| compound | symmetry | system | method | remark | result | expt. |
|---|---|---|---|---|---|---|
| ordered Sn0.2Si0.3Ge0.5 | Imm2, orthorhombic | -1.5% uniaxial strain along [010] | SevenNet-0 (machine-learned potential) | - | V/N 25 Å³ per atom | - |
| HfPd5 | F-43m, cubic | at 10 GPa | MS2 | - | density of states within about 0.2 eV of the Fermi energy 0.599 states/eV per atom | - |
| GeBiSbTe4 | - | sheet, +2% uniaxial strain in its plane, at right angles to a shortest lattice vector, other dimensions held | GGA-PBE | - | strain-induced change in total energy 2.144 meV per atom; uniaxial stress (tension positive) 1.593 N/m | - |
| Rb2PtH6 | Fm-3m | - | vdW-DF | - | V/N 18 Å³ per atom | - |
| Hf2TiSnS8 | - | 2D sheet | SCAN | - | E_vac − E_VBM 6.6 eV | - |
| Li2Ce | Fd-3m, cubic | - | SevenNet-l3i5 (machine-learned potential) | - | GH 5.94 GPa; aggregate Young's modulus Y (VRH) 16.14 GPa; stiffness matrix element C11 27.50 GPa; stiffness matrix element C12 14.92 GPa; stiffness matrix element C44 5.72 GPa | - |
| RbAgGeF6 | P3m1, trigonal | +1.6% uniaxial strain along [0001], other dimensions held | GGA-PBE | - | mean NN distance 2.031 Å; shortest center-to-vertex distance in the Ge coordination polyhedron 1.831 Å; d_max from Ge to its first coordination shell 1.846 Å | - |
| ordered GaSe0.875S0.125 | Cm, monoclinic | +2.25% shear strain between [100] and [010] | vdW-DF | - | computed minimum direct energy gap 0.976 eV | - |
| rubidium auride (RbAu) | Pm-3m, cubic | -1.5% biaxial strain in the (001) plane | MACE-MPA-0 (machine-learned potential) | - | V/N 36 Å³ per atom | unstrained RbAu (Pm-3m): volume 34.41 Å³/atom (293 K, diffraction) |
| Li3Co2NiO6 | C2/m, monoclinic | +1.6% biaxial strain in the (001) plane | GGA-PBEsol | - | a-axis length 12.68 Å; length of lattice vector b 2.853 Å; unit cell dimension c 5.581 Å; density 4.956 g/cm^3; mean NN distance 1.940 Å; shortest center-to-vertex distance in the Li coordination polyhedron 2.027 Å | - |
| LaYFe2O6 | P-3m1, trigonal | - | GGA-PBEsol | not the ground state | density of states within about 0.2 eV of the Fermi energy 0.485 states/eV per atom; spin polarization near the Fermi level 12.57 %; maximum atom-resolved spin moment 2.998 μ_B | - |
| Ga4TeSe2S | P3m1, trigonal | - | GW (G0W0@PBE) | - | computed minimum direct energy gap 1.335 eV | - |
| TaNbCN | Cm, monoclinic | -3.6% uniaxial strain along [010] | GGA-PBEsol | - | a-axis length 15.80 Å; length of lattice vector b 2.910 Å; unit cell dimension c 5.473 Å; density 11.87 g/cm^3; mean NN distance 2.181 Å; shortest center-to-vertex distance in the C coordination polyhedron 2.166 Å | - |
| SrMg3 | P63/mmc, hexagonal | +2.25% biaxial strain in the (0001) plane | LAK | - | density of states within about 0.2 eV of the Fermi energy 0.609 states/eV per atom | - |
| L10 NiCu | - | +4.5% biaxial strain in the (100) plane | EAM (force field) | without LO-TO splitting | highest optical phonon frequency at Γ 230 cm-1 | - |
| Sn2GeSeTe2 | P3m1, trigonal | - | r²SCAN | - | computed minimum direct energy gap 0.233 eV | - |